{"compound": "Mg-Nd-Co-Cd compound MgNd2CoCd", "space_group": "P4/mmm, No. 123", "method": "GGA-PBEsol", "density [g/cm³]": 6.502, "mean distance to the nearest neighbour [Å]": 2.693, "lattice constant a [Å]": 4.962, "lattice constant c [Å]": 5.022, "mean distance from Nd to its 2 nearest neighbours [Å]": 2.481}
{"compound": "BaSrNi6", "space_group": "R-3m", "system": "2 + 2 superlattice", "method": "MS-PBEl", "calculated band gap [eV]": 0.00}
{"compound": "Sr2Pt4SnGeSi2", "space_group": "P-4m2, No. 115", "system": "superlattice with 1/1 periodicity", "method": "PET-MAD-S 1.6 (machine-learned potential)", "bulk modulus [GPa]": 112}
{"compound": "TiPt2Se3S3", "space_group": "R3, No. 146", "system": "superlattice with 1/1 periodicity", "method": "PBEsol+DMFT", "largest lasting moment of a d shell in the paramagnet [μB]": 0.000, "largest instantaneous moment of a d shell [μB]": 1.432}
{"compound": "Eu-Ir-Pt compound Eu2Ir3Pt", "space_group": "R-3m, No. 166", "method": "GGA-PBEsol", "lattice constant a [Å]": 5.343, "lattice constant c [Å]": 13.18, "density [g/cm³]": 16.45, "mean distance to the nearest neighbour [Å]": 2.827, "mean distance from Eu to its 16 nearest neighbours [Å]": 3.175}
{"compound": "CsRbAgCuTe2", "space_group": "P-6m2, No. 187", "system": "superlattice with 2/2 periodicity", "method": "vdW-DF-cx", "formation energy [eV/atom]": -0.58}
{"compound": "copper aluminum gallium oxide (Cu2AlGaO4)", "space_group": "P-6m2, No. 187", "system": "superlattice with 2/2 periodicity", "method": "HSE", "formation energy [eV/atom]": -1.80}
{"compound": "Zn4SeTe3", "space_group": "R3m, No. 160", "method": "GGA-PBEsol", "hole mass (harmonic mean over directions) [m_e]": 0.186, "shear modulus (Hill average) [GPa]": 24.81, "Young's modulus (Hill average) [GPa]": 64.40, "elastic constant C11 [GPa]": 91.23, "elastic constant C12 [GPa]": 36.21, "elastic constant C13 [GPa]": 31.18}
{"compound": "chalcopyrite ZnSnAs2", "space_group": "I-42d", "method": "MACE-MPA-0 (machine-learned potential)", "volume [Å³/atom]": 26.2, "measured": "volume 25.04 Å³/atom (diffraction)"}
{"compound": "tungsten boride (WB2)", "space_group": "R-3m, No. 166", "method": "GGA-PBEsol", "density of states within about 0.4 eV of the Fermi level [states/eV per atom]": 0.276}
{"compound": "Mo-W-Pt-Co compound MoWPt4Co2", "space_group": "C2/m, No. 12", "system": "superlattice with 2/2 periodicity", "method": "r²SCAN", "density of states within about 0.4 eV of the Fermi level [states/eV per atom]": 0.867, "spin polarisation near the Fermi level [%]": -13.70, "largest spin moment on one atom [μB]": 1.701}
{"compound": "BaNiPdGa", "space_group": "P2/m", "system": "1 + 1 superlattice", "method": "PBEsol+DMFT", "largest lasting moment of a d shell in the paramagnet [μB]": 0.069, "largest instantaneous moment of a d shell [μB]": 0.957, "mass enhancement of the quasiparticles": 1.183}
{"compound": "Mn2SSe2", "system": "ultrathin sheet, bilayer, 0° twist, Se atop Se", "method": "r²SCAN", "magnetic moment [μB/atom]": 1.60}
{"compound": "Nb-Al compound NbAl", "space_group": "P4/mmm, No. 123", "method": "HSE", "density of states within about 0.4 eV of the Fermi level [states/eV per atom]": 0.419, "elastic constant C11 [GPa]": 352.3, "elastic constant C12 [GPa]": 34.01, "elastic constant C13 [GPa]": 106.2, "elastic constant C33 [GPa]": 232.6, "elastic constant C44 [GPa]": 113.3}
{"compound": "A15 Mo3Si", "space_group": "Pm-3n", "method": "r²SCAN", "volume [Å³/atom]": 14.6, "measured": "volume 14.64 Å³/atom (diffraction)"}
{"compound": "Nb-Mo-W compound NbMoW6", "space_group": "Pmmm, No. 47", "system": "superlattice with 1/1 periodicity", "method": "PET-OMat-S (machine-learned potential)", "volume [Å³/atom]": 16.3}
{"compound": "Mo-Fe-Pt compound MoFePt2", "space_group": "P4/mmm, No. 123", "method": "EAM (force field)", "volume [Å³/atom]": 14.3}
{"compound": "Hf2Pd2Ni2ZnGa", "space_group": "P-4m2, No. 115", "system": "superlattice with 1/1 periodicity", "method": "r²SCAN", "volume [Å³/atom]": 14.9}
{"compound": "HfInN2", "space_group": "P4/mmm", "system": "1 + 1 superlattice", "method": "rev-vdW-DF2", "formation energy [eV/atom]": -0.76}
{"compound": "In-Sn compound InSn", "space_group": "P4/nmm, No. 129", "system": "superlattice with 2/2 periodicity", "method": "HSE12s", "calculated band gap [eV]": 0.00, "measured": "InSn (phase not stated): band gap 0 eV (a metal, no gap)"}
{"compound": "Mg-Zr-Ni compound MgZrNi4", "space_group": "F-43m, No. 216", "method": "r²SCAN", "highest zone-centre vibration of the computed cell [cm⁻¹]": 351.3, "Poisson's ratio (Hill average)": 0.299, "longitudinal speed of sound in a polycrystal [km/s]": 6.038, "transverse speed of sound in a polycrystal [km/s]": 3.236, "elastic Debye temperature [K]": 456.1}
{"compound": "cobalt nickel iridium silicide (CoNiIr4Si4)", "space_group": "P-3m1, No. 164", "system": "superlattice with 2/2 periodicity", "method": "r2SCAN+rVV10", "calculated band gap [eV]": 0.00}
{"compound": "VPdPt", "space_group": "Pmmm", "system": "1 + 1 superlattice", "method": "vdW-DF3-opt2", "formation energy [eV/atom]": -0.44}
{"compound": "TaNbPd2", "space_group": "Pmma", "system": "1 + 1 superlattice", "method": "HSE12+SOC", "density of states within about 0.4 eV of the Fermi level [states/eV per atom]": 0.426}